{"compound": "monoclinic C₃Cl₃N₃", "space_group": "C2/c", "system": "at 2 GPa", "observed": "C3Cl3N3 (Pmmn) at ambient pressure: volume = 21.63 Å³/atom (diffraction)", "method": "rVV10", "cell volume per atom [Å3/atom]": 15.1}